Computed values

1. monoclinic NbSe₂Br₂ (space group C2/m): DFT-HSE06 calculated VBM–CBM gap 1.80 eV
2. cubic Tb₂CdTe₄ (space group Fd3̄m): DFT-HSE06 (remark: 4f levels left out) calculated VBM–CBM gap 0.57 eV
3. trigonal Co₃Ni₄ZnGa₄ (space group P3m1): DFT-r2SCAN calculated VBM–CBM gap 0.00 eV
4. Na7LiPt8As8S16 (space group P1): DFT-HSE06 calculated VBM–CBM gap 2.46 eV
5. hexagonal ordered CaSe₀.₅S₀.₅ (space group P6̄m2): evGW0 calculated VBM–CBM gap 4.69 eV
6. orthorhombic AlSi₂C₂N (space group Cmc2₁): DD-RSH-CAM calculated VBM–CBM gap 4.15 eV
7. trigonal Ca₃Ga₃SbSi₂O₁₄ (space group P321): G0W0 with spin-orbit coupling calculated VBM–CBM gap 6.58 eV
8. monoclinic La₈O₈NS₂F (space group P2/m): DFT-HSE06 calculated VBM–CBM gap 3.25 eV
9. Na3Ga3Te2O12 (space group R-3c): DFT-HSE06 calculated VBM–CBM gap 3.90 eV
10. orthorhombic ordered Mg₀.₉₃₇₅Cd₀.₀₆₂₅O (space group Cmmm): DFT-HSE06 calculated VBM–CBM gap 5.51 eV
11. cubic ordered Hg₀.₂₅Zn₀.₇₅Se (space group P4̄3m): DFT-HSE06 calculated VBM–CBM gap 1.66 eV
12. cubic RaCo₂F₆ (space group Fm3̄m): DFT-HSE06 calculated VBM–CBM gap 5.06 eV
13. Ga2TeSe (space group R3m): DFT-HSE06 calculated VBM–CBM gap 1.24 eV; vs experiment: GaTe0.5Se0.5 (alloy, monoclinic, C2/m): band gap = 1.8 eV (nanostructure, photoluminescence)
14. monoclinic Sr₇Si₂₁N₃₂ (space group Pm): DFT-HSE06 calculated VBM–CBM gap 3.47 eV
15. monoclinic V₃(PO₄)₂ (space group P2₁/c): DFT-r2SCAN calculated VBM–CBM gap 2.38 eV
16. cubic Ti₈C₇N (space group P4₃32): DFT-r2SCAN calculated VBM–CBM gap 0.00 eV
17. triclinic Zn₁₁PdTe₈Se₄ (space group P1): DFT-HSE06 calculated VBM–CBM gap 0.25 eV
18. tetragonal Hf₃Os₂Pb₂ (space group I4/mmm): DFT-r2SCAN calculated VBM–CBM gap 0.00 eV
19. zinc-blende GaSb (space group F-43m): DFT-HSE06 calculated VBM–CBM gap 0.88 eV; vs experiment: band gap = 0.7 eV (zincblende, 300 K)
20. rhombohedral GdCd₇Zn₈AsTe₇Se₈ (space group R3m): DFT-HSE06 calculated VBM–CBM gap 1.51 eV
21. CsSe4S5 (space group P-1): DFT-HSE06 calculated VBM–CBM gap 1.32 eV
22. cubic Ge₁₂Si₁₁ (space group Pm3̄n): DFT-HSE06 calculated VBM–CBM gap 2.17 eV
23. Ba7Ti32TeO72 (space group Amm2): DFT-HSE06 calculated VBM–CBM gap 2.48 eV
24. tetragonal Ag₂AlBSe₄ (space group I4̄): DFT-HSE06 calculated VBM–CBM gap 2.43 eV